First-principles data

| crystal | space group | system | method | calculated min. direct gap [eV] | experimental value |
|---|---|---|---|---|---|
| Ga2Al3Sb5 | Imm2 | (100) surface, 8.7 Å film | PBEsol | 0.618 | - |
| AlIn2PAs2(010) slab | Cm, #8 | 4.1 Å film | LDA | 1.748 | - |
| B4N3P | R-3m, #166 | - | PBE+D3 | 2.747 | - |
| GaNbO4 | I-4m2 | (100) surface, 5.7 Å film | r²SCAN | 2.260 | - |
| CuPt-ordered InAs0.5Sb0.5(11-20) slab | - | 8.9 Å film | PBE | 0.760 | InAs0.5Sb0.5 (alloy, zinc blende, F-43m): band gap = 0.11 eV (film, 5 K, magneto-infrared transmission) |
| strontianite (SrCO3) | Pnma | (001) surface, 12.7 Å film | HSE06 | 4.928 | - |
| Ge2ScSbTe5 | Cm, #8 | - | r²SCAN | 0.635 | - |
| NbBiSn2O6 | R3, #146 | two-dimensional (2D) nanosheet, 1 layer | HSE06@PBE | 4.155 | - |
| Si2N2O (disilicon dinitride oxide) | Cmc21, #36 | (010) face, 5.5 Å film | PBEsol | 2.666 | - |
| Al2InBP4(11-20) slab | P3m1, #156 | 9.4 Å film | PBEsol+D3 | 0.945 | - |
| HgZnTe2 | R3m | (11-20) surface, 8.9 Å film | HSE06 | 1.835 | - |
| Ge5Si | Imm2, #44 | - | GLLB-SC | 0.816 | - |
| KF | Fm-3m | (001) surface, 5.3 Å film | HSE06@PBE | 7.060 | bulk KF (rock salt, Fm-3m): band gap = 10.8 eV (mostly low-temperature values) |
| NbN (niobium(III) nitride) | I41md, #109 | (110) face, 13.4 Å film | r²SCAN | 0.481 | - |
| beta-gallium monosulfide | - | two-dimensional (2D) nanosheet, 1 layer | HSE06@PBE | 3.599 | bulk GaS (P63/mmc): smallest direct gap = 3.05 eV |
| Li2NbBiO6 | R-3 | (11-20) surface, 5.2 Å film | HSE03 | 2.442 | - |
| rucklidgeite (PbBi2Te4) | R-3m | - | vdW-DF-cx | 0.564 | - |
| ordered In0.5Ga0.5Sb(11-20) slab | P3m1, #156 | 4.5 Å film | PBEsol | 1.384 | bulk In0.5Ga0.5Sb (alloy, F-43m): band gap = 0.34 eV |
| ordered Ca0.5Sr0.5F2(11-20) slab | R-3m, #166 | 4.0 Å film | HSE06@PBE | 7.892 | - |
| C | Fd-3m | - | PW91 | 5.606 | smallest direct gap = 7.3 eV (ultraviolet reflectance with Kramers-Kronig analysis) |
| Pb6S5Se(10-10) slab | P-3m1, #164 | 10.9 Å film | HSE06 | 1.280 | - |
| ordered Ba0.5Sr0.5F2 | R-3m, #166 | - | LDA | 6.236 | - |
| InScYN3 | Imm2, #44 | - | PBE | 1.528 | - |
| SnBaS2 | P21/c, #14 | - | HSE06@PBE | 2.455 | band gap = 2.4 eV (monoclinic) |